Within DFT (LDA), Pd3P2S8 (P-3m1) is found to have a computed VBM–CBM gap of 1.46 eV. When Pd3P2S8 (P-3m1) is measured, the band gap is 2.0 eV (trigonal layered kagome, single crystal, optical transmittance).
calcite-type nickel carbonate was studied in PBE+U, where its mean atomic volume equals 9.5 Å3/atom. When NiCO3 (R-3c) is measured, the volume is 9.05 Å³/atom (diffraction).